At the PET-OMat-S (machine-learned potential) level, Cu8Co (I4/mmm) shows a volume of 11.7 Å³/atom. At the rVV10+SOC level, C54 TiGe₂ (Fddd) (+0.5% biaxial strain parallel to (010)) shows a volume of 16.7 Å³/atom. In the lab, unstrained TiGe2 (Fddd) shows a volume of 15.97 Å³/atom (diffraction).